{"formula": "W₃Ta (0001)", "sg": "No. 166", "case": "3.7 Å film", "xc": "EAM (force field)", "specific surface energy [J m-2]": 3.06}
{"formula": "C", "sg": "No. 12", "case": "neutral carbon vacancy (site 2 of 2), 36-atom cell", "xc": "DFT (LDA)", "remark": "doubtful: the moment doesn't fit the electron count, so bands are partly filled on this k-mesh", "total spin magnetic moment of the cell [Bohr magnetons]": 0.764, "maximum site-projected spin moment [Bohr magnetons]": 0.084}
{"formula": "ordered Sn₀.₁Ge₀.₁Si₀.₈C", "sg": "No. 6", "xc": "DFT-PBEsol", "calculated energy gap [eV]": 0.94}
{"formula": "Cd₄LaNaP₄ (1 0 0)", "sg": "No. 10", "case": "14.0 Å film", "xc": "DFT (LDA)", "E_vac − E_CBM [eV]": 3.75}
{"formula": "In₂MgAs", "sg": "No. 8", "xc": "DFT-PBEsol", "N(E) within ~0.4 eV of EF [states/eV per atom]": 0.276}
{"formula": "rutile-type ZrO₂ (0 0 1)", "case": "8.1 Å film", "xc": "DFT-HSE06", "ionization energy [eV]": 6.18}
{"formula": "AgCuS", "sg": "Pnma", "case": "(010) surface, 5.9 Å film", "xc": "DFT-PBEsol", "specific surface energy [J m-2]": 0.35}
{"formula": "ordered Sn₀.₅Ge₀.₅N (0 1 0)", "sg": "No. 46", "case": "7.7 Å film", "xc": "optB88-vdW", "specific surface energy [J m-2]": 1.11}
{"formula": "HfPtSi2", "sg": "Pmc21", "case": "(010) surface, 6.8 Å film", "xc": "DFT (LDA)", "calculated energy gap [eV]": 0.00}
{"formula": "ordered AlP₀.₄As₀.₄Sb₀.₂ (0 1 0)", "sg": "No. 44", "case": "6.0 Å film", "xc": "DFT-HSE06", "E_vac − E_CBM [eV]": 4.88}
{"formula": "ordered Mg₀.₅Zn₀.₅SiO₃", "sg": "No. 146", "case": "zinc-site silver, 1 in 4", "xc": "DFT-PBEsol", "cell parameter a [Å]": 4.770, "cell parameter along the c axis [Å]": 13.86, "mean dopant–neighbour distance over the 3 closest atoms [Å]": 2.119, "relative change in mean atomic volume [%]": 1.850}
{"formula": "ordered In₀.₂Ga₀.₆Al₀.₂As (0 1 0)", "sg": "No. 44", "case": "4.1 Å film", "xc": "PET-MAD-S 1.6 (machine-learned potential)", "specific surface energy [J m-2]": 0.55}
{"formula": "Hf₄CN (1 0 0)", "sg": "No. 65", "case": "7.6 Å film", "xc": "DFT-PBEsol", "work function φ [eV]": 3.19}
{"formula": "PbGeCSi", "sg": "No. 160", "xc": "PET-OMat-S (machine-learned potential)", "V/N [Å^3/atom]": 20.5}
{"formula": "InAl2", "sg": "P-3m1", "case": "(10-10) surface, 15.9 Å film", "xc": "PET-MAD-S 1.6 (machine-learned potential)", "specific surface energy [J m-2]": 0.38}
{"formula": "Ag₃Co", "sg": "No. 221", "xc": "RPBE", "maximum site-projected spin moment [Bohr magnetons]": 1.835}
{"formula": "Al₆C₃SeS₂", "case": "film with its surfaces parallel to the (10-10) planes, about 10 Å thick ({11-20} on the underlying hexagonal axes)", "xc": "HSE06@PBE", "calculated Eg (direct) [eV]": 2.427}
{"formula": "GaTe", "sg": "No. 160", "case": "two-dimensional structure, 1 layer", "xc": "HSE06@PBE", "calculated energy gap [eV]": 2.13, "experiment": "GaTe (C2/m): band gap 1.67 eV (nanostructure, 4 layers, room-temperature photoluminescence peak)"}
{"formula": "tetragonal LaC₂ (1 1 0)", "case": "13.8 Å film", "xc": "optB88-vdW", "remark": "doubtful: it includes the strain energy of another functional's geometry", "specific surface energy [J m-2]": 0.86}
{"formula": "ordered In₀.₈Ga₀.₂As", "sg": "No. 8", "case": "neutral antisite arsenic on the indium sublattice (site 1 of 4), 30-atom cell", "xc": "DFT-PBEsol", "remark": "doubtful", "total spin magnetic moment of the cell [Bohr magnetons]": 0.221, "maximum site-projected spin moment [Bohr magnetons]": 0.023}
{"formula": "beta-Y2Si2O7", "sg": "C2/m", "case": "(110) surface, 10.7 Å film", "xc": "HSE06@PBE", "E_vac − E_CBM [eV]": 1.71}
{"formula": "YSc4N5", "sg": "I4/m", "case": "(001) surface, 4.6 Å film", "xc": "DFT-PBEsol", "ionization energy [eV]": 3.21}
{"formula": "Cr₂MoGe₆ (0 0 1)", "sg": "No. 21", "case": "6.7 Å film", "xc": "DFT-PBE", "remark": "doubtful", "specific surface energy [J m-2]": 1.26}
{"formula": "Hf₄C₃N", "sg": "No. 221", "case": "carbon-site selenium, 1 in 12", "xc": "WC", "remark": "doubtful: it includes the strain energy of another functional's geometry", "energy of substitution [eV]": 2.12}